Mn4Co8Si3Ge (Pm-3m) by PBEsol => average volume per atom 10.9 Å^3/atom
MoAl5 (C2/c), Sb substituting for Mo, 1 in 6 by r²SCAN => N(E) within ~0.4 eV of E<sub>F</sub> 0.349 states/eV per atom
intermetallic TiNb<sub>2</sub>Ru<sub>6</sub>Al<sub>3</sub> (Immm) by r²SCAN => ΔE<sub>f</sub> -0.79 eV per atom
lanthanum oxide LaO<sub>2</sub> (Amm2), (010) facet, 7.4 Å thick film by LDA => electron affinity 2.74 eV
yttrium niobate (YNbO<sub>4</sub>) (P2/c), (010) facet, 10.8 Å thick film by EV93 => ionization potential 6.55 eV
Ba2ZnNSb (P21/m) by WC => direction-averaged hole mass m<sub>h</sub> (harmonic mean) 0.206 m₀
magnesium beryllium zinc telluride MgBeZn<sub>2</sub>Te<sub>4</sub> (P3m1), (11-20) facet, 6.4 Å thick film by MACE-MPA-0 (machine-learned potential) => surface formation energy 0.19 J m⁻²
trigonal cesium bismuth bromide, Te dopant on a Br site (next to 2 Bi), 1 in every 18 substituted by B3PW91 => calculated largest energy gap near the Fermi level 1.700 eV, calculated highest occupied to lowest unoccupied eigenvalue gap 0.000 eV, net μ<sub>spin</sub> per cell 1 μ_B, maximum spin magnetic moment on a single atom 0.595 μ_B [expt.: undoped Cs3Bi2Br9 (trigonal layered perovskite derivative, P-3m1): optical gap = 2.6 eV (powder, UV-vis diffuse reflectance)]
calcium gold copper germanide CaAuCuGe<sub>2</sub> (I-4m2), neutral Au vacancy, 25-atom supercell, elemental reference states by MACE-MPA-0 (machine-learned potential) => energy of formation 0.53 eV
intermetallic Ta<sub>3</sub>WCo<sub>8</sub> (P3m1), neutral Ta vacancy (next to 12 Co and 4 Ta), 36-atom supercell, elemental reference states by MACE-MPA-0 (machine-learned potential) => energy of formation 3.14 eV
niobium cobalt phosphide NbCoP (Pnma) by PBEsol => ΔE<sub>f</sub> -1.02 eV per atom
In1 S1 Se2 Y4 (I4/mmm) by HSE06 => C33 183.5 GPa, C44 29.98 GPa, highest Γ-point phonon frequency of the simulation cell 259.7 1/cm, formation energy referenced to the I4/mmm phases of Y<sub>4</sub>InSe<sub>3</sub> and Y<sub>4</sub>InS<sub>3</sub> 3.184 meV per atom, Poisson's ratio (Voigt–Reuss–Hill average) 0.248, polycrystalline P-wave velocity 4.893 km/s